Simulation summary

HSE06+D3 run on 2H-WSe2 (remark: without LO-TO splitting) finished: highest zone-center phonon frequency = 323 cm⁻¹ [measured: highest zone-centre phonon = 310 cm⁻¹ (resonant Raman scattering)]
DFT-PBEsol run on Cd2AgGaTe4 (cadmium silver gallium telluride) [I-42m, No. 121], at the lattice parameters of Mg2AgGaTe4 (remark: without LO-TO splitting) finished: highest zone-center phonon frequency = 199 cm⁻¹
DFT-PBEsol run on KBiZr2O6 (potassium bismuth zirconium oxide) [P4mm, No. 99] (remark: without LO-TO splitting) finished: highest zone-center phonon frequency = 765 cm⁻¹
DFT-r2SCAN run on intermetallic NbCr2 [Fd-3m, No. 227], at the lattice parameters of VCr2 (remark: without LO-TO splitting) finished: highest zone-center phonon frequency = 494 cm⁻¹
DFT-PBEsol run on Cs4Na2AsP [P-6m2, No. 187] (remark: without LO-TO splitting) finished: highest zone-center phonon frequency = 160 cm⁻¹
DFT-PBEsol run on intermetallic CoRh7 [Fm-3m, No. 225] (remark: not the ground state; without LO-TO splitting) finished: highest zone-center phonon frequency = 263 cm⁻¹
DFT-PBEsol run on ScSbFe2O6 [R3, No. 146], at the lattice parameters of ScSbNi2O6 (remark: without LO-TO splitting) finished: highest zone-center phonon frequency = 597 cm⁻¹
MACE-MPA-0 (machine-learned potential) run on PbMnF6 (lead manganese fluoride) [R-3, No. 148], at the lattice parameters of PbReF6 (remark: doubtful; without LO-TO splitting) finished: highest zone-center phonon frequency = 461 cm⁻¹
DFT-PBEsol run on Pd3LiAg2O6 [P2/m] (remark: without LO-TO splitting) finished: highest zone-center phonon frequency = 598 cm⁻¹
DFT-PBEsol run on intermetallic ZrAl7 [Fm-3m, No. 225] (remark: without LO-TO splitting) finished: highest zone-center phonon frequency = 341 cm⁻¹
DFT-HSE06 run on Pb3CdTe4 [C2/m] (remark: without LO-TO splitting) finished: highest zone-center phonon frequency = 111 cm⁻¹
MACE-MPA-0 (machine-learned potential) run on K2Mg2Si2O7 [P-31m, No. 162] (remark: without LO-TO splitting) finished: highest zone-center phonon frequency = 885 cm⁻¹